DFT results

Calculations on a neutral Rb-on-K antisite in RbK2Bi (Fm-3m) (32-atom cell) with hybrid DFT (HSE06) yield a calculated widest DOS gap near the Fermi level E_F of 0.767 eV and a calculated gap between the highest occupied and lowest unoccupied levels of 0.767 eV.
Measurements on undoped Cu2CdSnS4 (tetragonal, I-42m) find a band gap of 1.4 eV. Calculations on a strontium dopant on a cadmium site (Sr_Cd) in stannite Cu₂CdSnS₄ (1 of 4 replaced) with HISS (remark: doubtful) yield a calculated widest DOS gap near the Fermi level E_F of 1.544 eV.
With hybrid DFT (HSE06), we obtain for As substituting for Sn in a sheet of TiNiSnS3 (1 in 6) (remark: doubtful) a workfunction of 4.64 eV.
Calculations on Co₂Pt₃Cu₇ (Cmmm, no. 65) with hybrid DFT (HSE06) yield a density of states within about 0.4 eV of the Fermi energy of 0.223 states/eV per atom, a spin polarization P close to the Fermi level of -14.34 % and a largest local spin magnetic moment μ_spin of 2.599 Bohr magnetons.
Calculations on Mg₂Au₂Ag (P4/mbm, no. 127) with DFT (PBEsol) yield an incompressibility of 82 GPa.
With DFT-LDA, we obtain for Ti₆FeGe₂ (P6̄2m, no. 189) a density of states within about 0.4 eV of the Fermi energy of 1.065 states/eV per atom.
Calculations on MgCrGaS4 (Imma) with r2SCAN+rVV10 yield a largest local spin magnetic moment μ_spin of 2.874 Bohr magnetons.
With r2SCAN+SOC, we obtain for a neutral Al vacancy (site 2 of 2) in TiRu5Al4 (P4/mmm) (40-atom cell, from the pure elements) (remark: doubtful: it includes the strain energy of another functional's geometry) a formation enthalpy of 4.74 eV.
With hybrid DFT (HSE06), we obtain for the (112̄0) facet of Sc₂AsS (R3̄m, no. 166) (5.6 Å thin film) a density of states within about 0.2 eV of the Fermi energy of 0.246 states/eV per atom.
Calculations on Hf₄P₅ (I4/m, no. 87) with MS-B86bl yield a R at 589 nm of 40.15 %, a refractive index n (λ = 589 nm) of 3.385, an extinction coefficient k at 589 nm of 1.843, a refractive index n (λ = 193 nm) of 1.775 and an extinction coefficient k at 193 nm of 2.304.
Calculations on a manganese dopant on a magnesium site (Mn_Mg) (site 6 of 6) in Mg₄YCu (Cmmm, no. 65) (1 of 32 replaced) with vdW-DF-C09 yield a density of states within about 0.4 eV of the Fermi energy of 0.573 states/eV per atom, a spin polarization P close to the Fermi level of -5.76 %, a cell spin magnetic moment of 3.794 Bohr magnetons and a largest local spin magnetic moment μ_spin of 4.015 Bohr magnetons.
In experiments on Ba2BiTaO6 (R-3), the band gap is 3.2 eV (film, 40 nm, optical absorption). Calculations on a sodium dopant on a barium site (Na_Ba) in rhombohedral double perovskite Ba₂BiTaO₆ (1 of 6 replaced) with hybrid DFT (HSE06) yield a calculated widest DOS gap near the Fermi level E_F of 2.842 eV, a calculated gap between the highest occupied and lowest unoccupied levels of 0.667 eV, a cell spin magnetic moment of 1 Bohr magnetons and a largest local spin magnetic moment μ_spin of 0.176 Bohr magnetons.
With DFT (r2SCAN), we obtain for Cr₃Rh₄ (I4/mmm, no. 139) a lattice constant a of 2.638 Å, a cell parameter along the c axis of 25.78 Å, a ρ_calc of 10.51 g cm⁻³, a mean nearest-neighbour distance of 2.540 Å and a shortest interatomic distance of 2.537 Å.
With DFT (r2SCAN), we obtain for ordered Ga₀.₅Al₀.₅As₀.₂₅Sb₀.₇₅ (Cm, no. 8) an enthalpy of formation of -0.30 eV/atom.
With mBEEF, we obtain for a niobium dopant on an iridium site (Nb_Ir) in Ca₄IrO₆ (R3̄c, no. 167) (1 of 4 replaced) a calculated widest DOS gap near the Fermi level E_F of 1.863 eV and a calculated gap between the highest occupied and lowest unoccupied levels of 0.000 eV.
Calculations on a 2D sheet of ordered W₀.₅Mo₀.₅SeTe with HISS yield a calculated widest DOS gap near the Fermi level E_F of 1.708 eV and a calculated gap between the highest occupied and lowest unoccupied levels of 1.708 eV.